First-principles data

1. Li2AgTaSe2S2 (space group #42): HSE06 theoretical E_g (direct) 2.852 eV
2. V6C3N (space group #146): r²SCAN mass per unit volume 5.854 g/cm^3, mean nearest-neighbour (NN) spacing 1.981 Å, unit-cell edge length a 5.031 Å, cell length c 13.81 Å, average nearest-neighbor distance at the 4-coordinate V site 2.026 Å
3. La2NiGaO6 (space group #12), antiferromagnetic order between adjacent (110) planes: PBEsol mean atomic volume 11.5 Å3/atom
4. BeCd5S4Te2 (space group P3m1): r²SCAN second-order elastic constant C33 101.9 GPa, second-order elastic constant C44 14.07 GPa, ν_VRH 0.355, longitudinal sound velocity v_l (polycrystalline) 3.976 km s⁻¹, polycrystalline transverse sound velocity 1.887 km s⁻¹, Θ_D (elastic) 212.0 K
5. MgSn3S4 (space group #166), in the MgPb3S4 lattice: r²SCAN second-order elastic constant C44 31.03 GPa, ν_VRH 0.284, longitudinal sound velocity v_l (polycrystalline) 4.367 km s⁻¹, polycrystalline transverse sound velocity 2.399 km s⁻¹, Θ_D (elastic) 274.7 K
6. Br (space group #12), at 6 GPa: vdW-DF3-opt1 mean atomic volume 24.7 Å3/atom; vs experiment: Br (Cmce) at ambient pressure: volume = 32.57 Å³/atom (123 K, diffraction)
7. SnBr2 (space group #62), +1.5% uniaxial deformation along [001]: evGW@r²SCAN theoretical band-gap energy 3.81 eV; vs experiment: unstrained SnBr2 (Pnma): band gap = 3.4 eV
8. Ba3Mg3In2Ga (space group P-62m): HSE06 lowest zone-centre optic mode frequency (negative when imaginary) 51.56 cm-1
9. C4H4Cl2 (space group #2), at 1.5 GPa: r²SCAN+D3(BJ) mean atomic volume 11.7 Å3/atom
10. Al3SiCP2N (space group #6), Pm site ordering, fraction of unlike pairs = 62%: r²SCAN mean atomic volume 14.6 Å3/atom
11. ordered WS0.5Se1.5 (space group #156): GFN1-xTB (tight binding) bulk modulus B 57 GPa
12. Ir3Ni2Cu (space group #156): PBEsol N(E) within ~0.2 eV of E_F 1.327 states/eV per atom
13. ScRh2Ga4 (space group R-3m): MACE-MPA-0 (machine-learned potential) mean atomic volume 16.5 Å3/atom
14. CsNa2VSe4 (space group I-42m): AM05 mean atomic volume 32.2 Å3/atom
15. TbMnSb2 (space group #129), +2.4% biaxial (001) strain at constant perpendicular cell length: r²SCAN N(E) within ~0.2 eV of E_F 1.019 states/eV per atom, spin polarization near the Fermi level -45.19 %, max. atomic spin moment m_s 5.923 Bohr magnetons, ⟨σ_∥⟩ (tension positive) 3.141 GPa
16. Ba2OPo (space group P4/nmm): PBEsol bulk modulus B 37 GPa